CuCrO2 [R-3m, No. 166] by revPBE+D3 => orientation-averaged shear modulus G 50.2 GPa, polycrystalline Young's modulus E 136 GPa, orientation-averaged Poisson's ratio 0.351, elastic tensor component C11 191 GPa, elastic tensor component C12 71.4 GPa, elastic tensor component C13 140 GPa; vs expt.: C11 = 242 GPa (experimental value quoted from Aktas et al.)
YB6 [Pm-3m] by r2SCAN+D4 => orientation-averaged shear modulus G 87.6 GPa, polycrystalline Young's modulus E 227 GPa, orientation-averaged Poisson's ratio 0.293, elastic tensor component C11 490 GPa, elastic tensor component C12 28.3 GPa, elastic tensor component C13 28.3 GPa; vs expt.: Young's modulus = 383 GPa